At the DFT (r2SCAN) level, Li substituting for Zn (site 2 of 2) in CdHg4Zn3Te8 (Cmm2) (1 in 6) shows a theoretical widest gap near the Fermi level of 0.560 eV and a theoretical gap between filled and empty levels of 0.000 eV.
According to hybrid DFT (HSE06), the Sn_Bi defect in BiScCa2O6 (P21/c, No. 14) (1 of 4 replaced) has a theoretical widest gap near the Fermi level of 3.116 eV, a theoretical gap between filled and empty levels of 0.385 eV, a net spin moment of the cell of 1 μB and a largest spin moment on one atom of 0.223 μB.
At the GW (G₀W₀@r²SCAN) level, the neutral Fe_Mo defect in Mo2FeCsO8 (P-3, No. 147) (calculated in a cell of 36 atoms) (remark: not the ground state) shows a theoretical widest gap near the Fermi level of 3.133 eV and a theoretical gap between filled and empty levels of 3.133 eV.
As measured, undoped CuCNS (beta, hexagonal (rhombohedral), R3m) has a band gap of 3.6 eV (powder, UV-visible absorption). According to LC-ωPBE, the Se_S defect in 3R beta-CuCNS (1 of 8 replaced) has a theoretical widest gap near the Fermi level of 8.310 eV and a theoretical gap between filled and empty levels of 8.310 eV.
According to optB86b-vdW+U, vanadium incorporated on the Si sublattice in CdI2-type SiS2 (1 of 9 replaced) (remark: doubtful: the run may have ended in a false, metastable or unconverged electronic or spin state) has a theoretical widest gap near the Fermi level of 1.111 eV and a theoretical gap between filled and empty levels of 0.000 eV.
At the HISS level, the neutral Se_Pb defect (next to 4 S and 2 Te) in Pb8S5SeTe2 (P2/m, No. 10) (calculated in a cell of 32 atoms) shows a theoretical widest gap near the Fermi level of 1.102 eV and a theoretical gap between filled and empty levels of 1.102 eV.
At the DFT (r2SCAN) level, the Na_Li defect in IrScLiSb (F-43m, No. 216) (6.25% Na-doped) shows a theoretical widest gap near the Fermi level of 1.046 eV and a theoretical gap between filled and empty levels of 1.046 eV.
According to hybrid DFT (HSE06), the Sn_Ga defect (site 2 of 2) in Al2Ga3B3P8 (P222, No. 16) (1 of 6 replaced) has a theoretical widest gap near the Fermi level of 1.391 eV and a theoretical gap between filled and empty levels of 0.000 eV.
According to hybrid DFT (HSE06), the Pd_Nb defect in NbLiO2 (P63/mmc, No. 194) (1 of 8 replaced) (remark: doubtful: the run may have ended in a false, metastable or unconverged electronic or spin state) has a theoretical widest gap near the Fermi level of 0.339 eV.
According to hybrid DFT (HSE06), CsSr2Nb3O10 (P4/mmm) has a theoretical widest gap near the Fermi level of 2.891 eV and a theoretical gap between filled and empty levels of 2.891 eV.
At the hybrid DFT (HSE06) level, the I_S defect (site 3 of 3) in SnZnCu2S4 (Pmn21, No. 31) (1 of 16 replaced) (remark: doubtful: the cell isn't fully relaxed) shows a theoretical widest gap near the Fermi level of 0.433 eV, a theoretical gap between filled and empty levels of 0.433 eV, a net spin moment of the cell of 1 μB and a largest spin moment on one atom of 0.166 μB.
According to TASK, Al5GaAs5Sb (P3m1, No. 156) has a theoretical widest gap near the Fermi level of 1.081 eV and a theoretical gap between filled and empty levels of 1.081 eV.